tetragonal Mo2B (space group I4/mcm), +2% biaxial strain in the (001) plane | TPSS | mean density of states in a window of roughly ±0.2 eV centred on EF 0.761 states/eV per atom
cubic ZrPd5 (space group No. 216) | optB88-vdW | mean density of states in a window of roughly ±0.2 eV centred on EF 0.728 states/eV per atom
cubic TiCo (space group No. 221) | PBEsol (remark: not the ground state; doubtful) | mean density of states in a window of roughly ±0.2 eV centred on EF 1.066 states/eV per atom
Heusler Ni2MnIn | r2SCAN | mean density of states in a window of roughly ±0.2 eV centred on EF 0.704 states/eV per atom | mean carrier speed at the Fermi energy 4.501 10⁵ m/s | spin polarisation near the Fermi level -51.13 % | largest atomic spin magnetic moment 3.905 μB [experimental value: ordered moment 3.7 μB (for Mn, 15 K, XMCD)]
MoPt (space group P-6m2), -3% biaxial strain in the (0001) plane, other dimensions held | r2SCAN | mean density of states in a window of roughly ±0.2 eV centred on EF 0.677 states/eV per atom | mean carrier speed at the Fermi energy 6.338 10⁵ m/s
trigonal ScGe2InTe5 (space group No. 156) | rev-vdW-DF2 | mean density of states in a window of roughly ±0.2 eV centred on EF 0.428 states/eV per atom
tetragonal MoAl2 (space group No. 123), (001) biaxial strain, ε∥ = +1.5%, ε⊥ = 0 | r2SCAN | mean density of states in a window of roughly ±0.2 eV centred on EF 0.463 states/eV per atom | mean carrier speed at the Fermi energy 4.321 10⁵ m/s | strain energy per atom 6.199 meV/atom | mean in-plane stress σ∥ (positive = tensile) 3.394 GPa
monoclinic TiMo7 (space group No. 12), -1% uniaxial deformation along [001] | rev-vdW-DF2 | mean density of states in a window of roughly ±0.2 eV centred on EF 0.520 states/eV per atom
V2STe2 (space group P-6m2), +3.6% shear strain between [1-100] and [11-20] | PBEsol (remark: doubtful: the average over energy may be far from the value at the Fermi level itself, and can even change the other way) | mean density of states in a window of roughly ±0.2 eV centred on EF 0.486 states/eV per atom
cubic TaAl (space group No. 221) | PBEsol | mean density of states in a window of roughly ±0.2 eV centred on EF 0.967 states/eV per atom | mean carrier speed at the Fermi energy 4.347 10⁵ m/s | energy per atom referenced to the C2/m structure 203.8 meV/atom
hexagonal BiVSe4 (space group No. 187) | r²SCAN+rVV10 | mean density of states in a window of roughly ±0.2 eV centred on EF 0.444 states/eV per atom | spin polarisation near the Fermi level 23.40 % | largest atomic spin magnetic moment 1.270 μB
tetragonal Mg2Hg2SSeTe2 (space group No. 99) | LDA | mean density of states in a window of roughly ±0.2 eV centred on EF 0.263 states/eV per atom
monoclinic CuCo2AlO4 (space group No. 12), (001) biaxial strain, ε∥ = +2%, ε⊥ = 0 | PBE | mean density of states in a window of roughly ±0.2 eV centred on EF 0.357 states/eV per atom | strain energy per atom 10.96 meV/atom | mean in-plane stress σ∥ (positive = tensile) 8.436 GPa
cubic ScPtCdAl (space group No. 216) | LDA | mean density of states in a window of roughly ±0.2 eV centred on EF 0.444 states/eV per atom | mean carrier speed at the Fermi energy 4.847 10⁵ m/s
W2CuPt (space group Pmm2) | LDA | mean density of states in a window of roughly ±0.2 eV centred on EF 0.539 states/eV per atom | mean carrier speed at the Fermi energy 4.044 10⁵ m/s
orthorhombic LiFeH4 (space group No. 65) | LDA | mean density of states in a window of roughly ±0.2 eV centred on EF 0.416 states/eV per atom | spin polarisation near the Fermi level -84.42 % | largest atomic spin magnetic moment 1.424 μB
monoclinic Pt3Cd3Sn2 (space group No. 6), +1% uniaxial deformation along [001] | PBEsol | mean density of states in a window of roughly ±0.2 eV centred on EF 0.333 states/eV per atom | strain energy per atom 0.024 meV/atom | axial stress under uniaxial loading (tensile positive) 0.165 GPa
Ta2Nb2CN3 (space group P4/mmm), at 6 GPa | PBEsol | mean density of states in a window of roughly ±0.2 eV centred on EF 0.452 states/eV per atom
IrPt2NiAl4 (space group Pmm2), on the lattice of IrCo2NiAl4 | PBE | mean density of states in a window of roughly ±0.2 eV centred on EF 0.335 states/eV per atom
tetragonal ZrNbN2 (space group No. 123), (110) biaxial strain, ε∥ = -3.6%, ε⊥ = 0 | PBE | mean density of states in a window of roughly ±0.2 eV centred on EF 0.400 states/eV per atom | mean carrier speed at the Fermi energy 8.776 10⁵ m/s | strain energy per atom 73.69 meV/atom | mean in-plane stress σ∥ (positive = tensile) -31.89 GPa
tetragonal Be2RuPt (space group No. 123), under an applied pressure of 2 GPa | PBEsol | mean density of states in a window of roughly ±0.2 eV centred on EF 0.586 states/eV per atom
hexagonal BaTl2 (space group No. 194) | PBE (remark: doubtful) | mean density of states in a window of roughly ±0.2 eV centred on EF 0.179 states/eV per atom
AgAuSSe (space group R3m) | LAK | mean density of states in a window of roughly ±0.2 eV centred on EF 0.809 states/eV per atom | mean carrier speed at the Fermi energy 4.585 10⁵ m/s
RuNbSe4 (space group P-6m2) | LDA | mean density of states in a window of roughly ±0.2 eV centred on EF 0.802 states/eV per atom